DFT results

At the revPBE level, glaserite-type Cr2NaK3O8 (at 6 GPa) shows a computed direct gap Eg,dir of 2.961 eV.

At the GW (G₀W₀@PBE) level, K2NaCl3 (space group P-3m1) (+1.2% biaxial strain in the (0001) plane) shows a computed direct gap Eg,dir of 7.785 eV.

According to HSEsol, ottemannite tin sesquisulfide has a computed direct gap Eg,dir of 1.136 eV.

At the HSE06@PBE level, a sheet of In3Ga5Se8 (-1% biaxial strain in its plane) shows a computed direct gap Eg,dir of 2.921 eV.

At the HSE06 level, a freestanding sheet of antimony oxysulfide (Sb2OS2) (+4.8% uniaxial strain in its plane, at right angles to a shortest lattice vector, other dimensions held) shows a computed direct gap Eg,dir of 2.913 eV.

Experiment gives Ga0.5In0.5P (alloy, F-43m) a band gap of 1.85 eV (direct). At the HSE06@PBE level, GaInP2 (space group Pmn21) shows a computed direct gap Eg,dir of 1.721 eV.

Measurements on InSe (P63/mmc) find a band gap of 1.27 eV (300 K, optical absorption). At the HSE06@PBE level, beta-indium monoselenide (space group P63/mmc) shows a computed direct gap Eg,dir of 0.981 eV.

According to PBE, a freestanding sheet of bismuth trichloride (BiCl3) (-2.4% biaxial strain in its plane) has a computed direct gap Eg,dir of 3.593 eV.